{"formula": "HfZrRuCo", "sg": "F-43m", "xc": "r2SCAN+rVV10", "net magnetization [μB per atom]": 0.27}
{"formula": "Co₃FeNi₄", "sg": "Immm", "case": "+1.6% biaxial strain in the (100) plane, other dimensions held", "xc": "DFT (r2SCAN)", "net magnetization [μB per atom]": 1.40}
{"formula": "Co₁₃Ti₃", "sg": "P-6m2", "xc": "DFT (PBEsol)", "net magnetization [μB per atom]": 0.90}
{"formula": "MnO₆RaTe", "sg": "P312", "case": "at 2 GPa", "xc": "DFT (PBEsol)", "net magnetization [μB per atom]": 0.33}
{"formula": "Cr₅Ir", "sg": "P4/mmm", "case": "-3% biaxial strain in the (100) plane", "xc": "DFT (r2SCAN)", "remark": "doubtful", "net magnetization [μB per atom]": 0.51}
{"formula": "NiP₂U", "sg": "P4/nmm", "xc": "r2SCAN+SOC", "net magnetization [μB per atom]": 0.32}
{"formula": "Co₂InZr", "sg": "Fm-3m", "xc": "DFT (r2SCAN)", "net magnetization [μB per atom]": 0.29}
{"formula": "FePt₅V₂", "sg": "P-4m2", "xc": "DFT (LDA)", "remark": "doubtful", "net magnetization [μB per atom]": 0.15}
{"formula": "Co₂Ni₃Pt₂", "sg": "C2/m", "case": "+1.6% uniaxial strain along [010]", "xc": "DFT (LDA)", "net magnetization [μB per atom]": 0.87}
{"formula": "C₂CuN₂Se₂", "sg": "C2/m", "case": "at 1 GPa", "xc": "HSE03", "remark": "doubtful", "net magnetization [μB per atom]": 0.14}
{"formula": "F₂I₂Ru", "sg": "Cmmm", "xc": "rVV10+SOC", "remark": "not the ground state", "net magnetization [μB per atom]": 0.19}
{"formula": "Fe₃Ni", "sg": "Immm", "case": "at 2 GPa", "xc": "SOGGA", "net magnetization [μB per atom]": 2.05}
{"formula": "MoO₆V₂", "sg": "P-31m", "xc": "DFT (r2SCAN)", "net magnetization [μB per atom]": 0.44}
{"formula": "RbMnSb", "sg": "P4/nmm", "case": "on the lattice of RbMnAs", "xc": "rev-vdW-DF2", "net magnetization [μB per atom]": 0.00}
{"formula": "digadolinium carbide", "sg": "R-3m", "case": "-3% uniaxial strain along [0001]", "xc": "hybrid DFT (HSE06)", "net magnetization [μB per atom]": 5.16, "experiment": "unstrained Gd2C (anti-CdCl2-type layered rhombohedral, R-3m): saturation moment per atom = 5.2 μB (single crystal, 2 K, vibrating sample magnetometry)"}
{"formula": "FeHfPd₆", "sg": "P4/mmm", "case": "-1.6% biaxial strain in the (001) plane", "xc": "rMS-RPBEl", "net magnetization [μB per atom]": 0.55}